[r²SCAN] Co3AsTe4 (I-42m) (remark: doubtful: the run may have ended in a false, metastable or unconverged electronic or spin state): heat of formation = 0.1 eV atom⁻¹
[GGA-PBEsol] InGaPSb (P2_1/m): atomic volume = 23 Å3/atom
[vdW-DF-cx] hexagonal lanthanum oxide (P-3m1), +2% uniaxial deformation along [1-100], cell otherwise fixed: calculated lowest direct bandgap = 3.945 eV; vs observed: La2O3 (C-form, Ia-3): optical gap 5.6 eV (film, onset of strong absorption, UV absorption edge)
[PBEsol0] In4AlPAs4 (R3m), -3% uniaxial strain along [11-20]: atomic volume = 26 Å3/atom
[r²SCAN] zinc aluminate spinel (Fd-3m), uniaxially strained by -2.25% along [111]: ε_s = 8; vs observed: unstrained ZnAl2O4 (Fd-3m): static permittivity 8.5 (microwave dielectric measurement)
[DFT-LDA] YTlGeI6 (P312): bulk modulus K = 21 GPa
[PBEsol+DMFT] SrIrNiZn (R3m): largest screened d-shell local moment in the paramagnetic phase = 0.115 μB, largest instantaneous d-shell magnetic moment = 0.988 μB, quasiparticle mass renormalisation = 1.263
[AK13] ordered PbSe0.5Te0.5 (R-3m), (0001) biaxial strain, ε = -3%: calculated band gap = 1.0 eV; vs observed: unstrained PbSe0.5Te0.5 (alloy, Fm-3m): band gap 0.3 eV (300 K, optical gap)
[HSE] KO3 (potassium ozonide) (P2_1) (remark: doubtful: differences from other cells or methods may come from unequal k-meshes, smearings or other settings): wavenumber of the lowest-lying optical phonon at the Brillouin zone centre (negative if imaginary) = -488.7 cm-1
[GGA-PBEsol] ordered Mg0.5Cd0.5Se (P-4m2): calculated lowest direct bandgap = 1.420 eV
[r²SCAN] GaAl2As2Sb (Pm): atomic volume = 25 Å3/atom
[r²SCAN] La2Ir2Ni (Immm), (001) biaxial strain, ε = +4.5%: lattice parameter a = 4.470 angstrom, unit-cell parameter b = 5.930 angstrom, c-axis length = 8.346 angstrom, mass density = 10.82 g/cm3, nearest-neighbor distance averaged over all atoms = 2.736 angstrom, shortest bond length from Ni to its first coordination sphere = 2.644 angstrom
[HSE06+D3(BJ)] TaWSe3S (Pm), (001) biaxial strain, ε = +1.5%: atomic volume = 19 Å3/atom
[GGA-PBEsol] Sr2YAgF8 (I4/mmm): electron effective mass m* = 0.60 m_e
[r²SCAN] ordered Sn0.5Si0.5O2 (Cmmm), under an applied pressure of 10 GPa: wavenumber of the lowest-lying optical phonon at the Brillouin zone centre (negative if imaginary) = 122.6 cm-1, lattice thermal conductivity (κ_xx + κ_yy + κ_zz)/3 at 300 K = 41.11 W/m·K, average lattice thermal conductivity of the isotopically pure crystal at 300 K = 43.06 W/m·K
[GGA-PBEsol] Sr2Zn3Al (Cm) (remark: without LO-TO splitting): maximum zone-center phonon frequency (no LO-TO splitting) = 247 cm-1